Calculated properties

Q: What does r2SCAN+SOC give for the cubic Ca2PdAu(110) surface (space group Fm-3m) (d_slab = 5.0 Å) (remark: doubtful)?
A: The density of states within about 0.2 eV of the Fermi energy is 0.447 states/eV per atom.

Task: estimate the HISS result for the orthorhombic CoNi2Te2(110) surface (space group Ibam) (d_slab = 10.3 Å).
Answer: density of states within about 0.2 eV of the Fermi energy 0.374 states/eV per atom

Q: What does r²SCAN give for InGeTe3 (space group P21/m)?
A: The density of states within about 0.2 eV of the Fermi energy is 0.348 states/eV per atom.

Q: What does r²SCAN give for tetragonal NbRh2Zn (space group I4/mmm)?
A: The density of states within about 0.2 eV of the Fermi energy is 0.349 states/eV per atom and the Fermi-surface average of vF is 5.924 10⁵ m/s.

Q: What does r²SCAN give for a (111) film of Pd2Ni6N (about 8 Å thick (on the ordered crystal's own axes), with V for the outermost Ni)?
A: The density of states within about 0.2 eV of the Fermi energy is 1.132 states/eV per atom.

Q: What does HISS give for the (100) surface of Pt4Zn3Ga (space group I4/mmm) (4.0 Å film) (remark: doubtful)?
A: The density of states within about 0.2 eV of the Fermi energy is 0.333 states/eV per atom.

Task: estimate the HSE06 result for the tetragonal Nb4W5(100) surface (space group I4/mmm) (d_slab = 19.2 Å).
Answer: density of states within about 0.2 eV of the Fermi energy 0.526 states/eV per atom

Task: estimate the HSE06 result for the triclinic Cu8GaAl2(100) surface (space group P-1) (d_slab = 10.6 Å).
Answer: density of states within about 0.2 eV of the Fermi energy 0.265 states/eV per atom

Task: estimate the r2SCAN+SOC result for the monoclinic Ca3Pd2As4(110) surface (space group C2/m) (d_slab = 8.1 Å).
Answer: density of states within about 0.2 eV of the Fermi energy 0.359 states/eV per atom

Task: estimate the HSE06 result for the (100) surface of CoNiInSb (space group P21) (14.6 Å film).
Answer: density of states within about 0.2 eV of the Fermi energy 0.352 states/eV per atom

Task: estimate the HSE06 result for tetragonal NdCo2P2 (space group I4/mmm).
Answer: density of states within about 0.2 eV of the Fermi energy 0.259 states/eV per atom, spin polarization near EF -5.10 % and largest single-site spin moment (m_max) 2.982 μ_B
When it is measured, the ordered moment is 2.78 μB (for Nd, 2 K, neutron powder diffraction).

Task: estimate the r²SCAN result for the (11-20) surface of BaAgF6 (space group R-3m) (3.8 Å film).
Answer: density of states within about 0.2 eV of the Fermi energy 0.305 states/eV per atom

Q: What does vdW-DF-C09 give for the hexagonal LaPt2Ga(10-10) surface (space group P6_3/mmc) (d_slab = 15.2 Å)?
A: The density of states within about 0.2 eV of the Fermi energy is 0.509 states/eV per atom.

Q: What does PBEsol give for the tetragonal SrMnGe(100) surface (space group P4/nmm) (d_slab = 7.9 Å)?
A: The density of states within about 0.2 eV of the Fermi energy is 0.558 states/eV per atom, the spin polarization near EF is 16.59 % and the largest single-site spin moment (m_max) is 2.256 μ_B.

Q: What does HSE12 give for YHfNi (space group P4/nmm)?
A: The density of states within about 0.2 eV of the Fermi energy is 0.730 states/eV per atom.

Q: What does LDA give for the (111) surface of CuSn2 (space group Fm-3m) (18.5 Å film)?
A: The density of states within about 0.2 eV of the Fermi energy is 0.440 states/eV per atom.

Task: estimate the HSE06 result for the monoclinic Au5Cu4Ga2(100) surface (space group C2/m) (d_slab = 8.5 Å).
Answer: density of states within about 0.2 eV of the Fermi energy 0.223 states/eV per atom

Task: estimate the r²SCAN result for the monoclinic Co2SnGe(001) surface (space group P2_1/c) (d_slab = 8.1 Å).
Answer: density of states within about 0.2 eV of the Fermi energy 0.975 states/eV per atom

Task: estimate the r2SCAN+rVV10 result for Ti (space group P6/mmm).
Answer: density of states within about 0.2 eV of the Fermi energy 0.832 states/eV per atom and Fermi-surface average of vF 2.265 10⁵ m/s

Q: What does r²SCAN give for the hexagonal CuIn6Sb2(10-10) surface (space group P-62m) (d_slab = 6.8 Å)?
A: The density of states within about 0.2 eV of the Fermi energy is 0.383 states/eV per atom.

Q: What does HSE06 give for the (11-20) surface of Au3In4Bi3 (space group P3m1) (6.7 Å film) (remark: doubtful)?
A: The density of states within about 0.2 eV of the Fermi energy is 0.203 states/eV per atom.

Task: estimate the HSE06 result for the tetragonal La2H5(110) surface (space group I4_1/amd) (d_slab = 5.8 Å).
Answer: density of states within about 0.2 eV of the Fermi energy 0.265 states/eV per atom

Q: What does MGGAC give for AuAl (space group Pnma)?
A: The density of states within about 0.2 eV of the Fermi energy is 0.223 states/eV per atom.

Task: estimate the r2SCAN+SOC result for the hexagonal HfCuZn(11-20) surface (space group P-6m2) (d_slab = 8.6 Å).
Answer: density of states within about 0.2 eV of the Fermi energy 0.928 states/eV per atom